Computed values

Crystal, Symmetry, Case, Method, Remark, Result, measured
trigonal MnNbSb2, "P-3m1, no. 164", -, PET-OMat-S (machine-learned potential), -, frequency of the lowest Γ-point optical mode (negative values denote imaginary frequencies) 137.8 cm-1, -
cubic Y2CaSe4, "Fd-3m, no. 227", -, PBEsol, -, frequency of the lowest Γ-point optical mode (negative values denote imaginary frequencies) 41.95 cm-1, -
tetragonal TiWCoAl5, "P4/mmm, no. 123", -, SevenNet-l3i5 (machine-learned potential), -, frequency of the lowest Γ-point optical mode (negative values denote imaginary frequencies) 23.37 cm-1, -
PbFCl-type BiOBr, -, -, PBE+D3(BJ), -, frequency of the lowest Γ-point optical mode (negative values denote imaginary frequencies) 64.25 cm-1; mean high-frequency relative permittivity 6.729; long-wavelength refractive index n∞ averaged over polarisation directions 2.594; optical anisotropy Δn (ne − no) -0.382, "BiOBr (layered BiOBr, P4/nmm): refractive index = 2.2 (nanostructure, at 1550 nm, in the basal plane, spectral ellipsometry)"
Na2CO3, C2/m, -1.2% biaxial strain in the (001) plane, PBE, -, frequency of the lowest Γ-point optical mode (negative values denote imaginary frequencies) -80.47 cm-1; mean high-frequency relative permittivity 2.329; long-wavelength refractive index n∞ averaged over polarisation directions 1.526, unstrained Na2CO3 (C2/m): refractive index = 1.535 (powder)
wurtzite InSb, "P63mc, no. 186", +3.6% (11-20) biaxial strain, PBE, -, frequency of the lowest Γ-point optical mode (negative values denote imaginary frequencies) 33.37 cm-1, -
cubic La2CrFeO6, "Fm-3m, no. 225", -, PET-OMat-S (machine-learned potential), not the ground state, frequency of the lowest Γ-point optical mode (negative values denote imaginary frequencies) -240.2 cm-1, -
NbW2MoSe8, P-6m2, -, GFN1-xTB (tight binding), -, frequency of the lowest Γ-point optical mode (negative values denote imaginary frequencies) 11.63 cm-1, -
Ga7P4As3, R3, -, GFN1-xTB (tight binding), -, frequency of the lowest Γ-point optical mode (negative values denote imaginary frequencies) 74.33 cm-1, -
cubic Li3Mg, "Fm-3m, no. 225", -, LDA, -, frequency of the lowest Γ-point optical mode (negative values denote imaginary frequencies) 230.0 cm-1, -
rhombohedral Ti3NbN4, "R-3m, no. 166", -, PET-OMat-S (machine-learned potential), -, frequency of the lowest Γ-point optical mode (negative values denote imaginary frequencies) 80.44 cm-1, -
orthorhombic Mn2FeNi3, "Pmmm, no. 47", -, MEAM (force field), doubtful: it relaxed to a cell whose proportions differ from the given one's by over 8%, frequency of the lowest Γ-point optical mode (negative values denote imaginary frequencies) 96.31 cm-1, -
orthorhombic MnPtPdNi, "Pmmm, no. 47", -, PBEsol, -, frequency of the lowest Γ-point optical mode (negative values denote imaginary frequencies) 124.7 cm-1, -
Mo3S4Se2, -, atomically thin sheet, Stillinger-Weber (force field), -, frequency of the lowest Γ-point optical mode (negative values denote imaginary frequencies) 108.7 cm-1, -
orthorhombic K2Ca2Cl5Br, "Cmmm, no. 65", -, PBEsol, -, frequency of the lowest Γ-point optical mode (negative values denote imaginary frequencies) -49.57 cm-1; mean high-frequency relative permittivity 2.671; long-wavelength refractive index n∞ averaged over polarisation directions 1.634, -
tetragonal CsNaF2, "P4/mmm, no. 123", -, PBEsol, -, frequency of the lowest Γ-point optical mode (negative values denote imaginary frequencies) -163.1 cm-1; mean high-frequency relative permittivity 2.199; long-wavelength refractive index n∞ averaged over polarisation directions 1.483; optical anisotropy Δn (ne − no) -0.010, -
cubic Cs2NaFeF6, "Fm-3m, no. 225", -, PBEsol, -, frequency of the lowest Γ-point optical mode (negative values denote imaginary frequencies) 76.61 cm-1, -
hexagonal TiAl, "P-6m2, no. 187", -1% (0001) biaxial strain, PBE, -, frequency of the lowest Γ-point optical mode (negative values denote imaginary frequencies) 177.4 cm-1, -
CrOBr, -, "atomically thin sheet, lattice parameters set to CrOCl values", MACE-MPA-0 (machine-learned potential), -, frequency of the lowest Γ-point optical mode (negative values denote imaginary frequencies) 51.97 cm-1, -
monoclinic As3Sb, "Pm, no. 6", external pressure of 0.5 GPa, LDA, -, frequency of the lowest Γ-point optical mode (negative values denote imaginary frequencies) 64.80 cm-1, -
tetragonal NaGa4, "I4/mmm, no. 139", "(001) in-plane biaxial strain of -3.6%, no out-of-plane cell relaxation", PBE, -, frequency of the lowest Γ-point optical mode (negative values denote imaginary frequencies) 71.82 cm-1, -
RbYOSe, Pmm2, -, PBEsol, -, frequency of the lowest Γ-point optical mode (negative values denote imaginary frequencies) 40.77 cm-1, -
rhombohedral Al2S3, "R-3, no. 148", -, r2SCAN, -, frequency of the lowest Γ-point optical mode (negative values denote imaginary frequencies) 171.2 cm-1, -
tetragonal LiBiGe2O6, "P4/mmm, no. 123", external pressure of 12 GPa, PET-OMat-S (machine-learned potential), -, frequency of the lowest Γ-point optical mode (negative values denote imaginary frequencies) -198.9 cm-1, -